Computed values

- wurtzite HgTe: DFT-PBEsol (remark: without LO-TO splitting) highest optical phonon frequency at Γ 136 cm^-1; vs experiment: HgTe (zinc blende, F-43m): highest zone-centre phonon = 116 cm⁻¹ (film, 1.5 K, resonant Raman scattering)
- akimotoite (MgSiO3) (R-3): DFT-PBEsol (remark: without LO-TO splitting) highest optical phonon frequency at Γ 776 cm^-1; vs experiment: highest zone-centre phonon = 802 cm⁻¹ (powder, 293 K, Raman spectroscopy)
- A15 Ta3Sb: PET-OMAD-S (machine-learned potential) (remark: without LO-TO splitting) highest optical phonon frequency at Γ 219 cm^-1
- Be-Co compound Be5Co (F-43m): DFT (LDA) (remark: without LO-TO splitting) highest optical phonon frequency at Γ 1010 cm^-1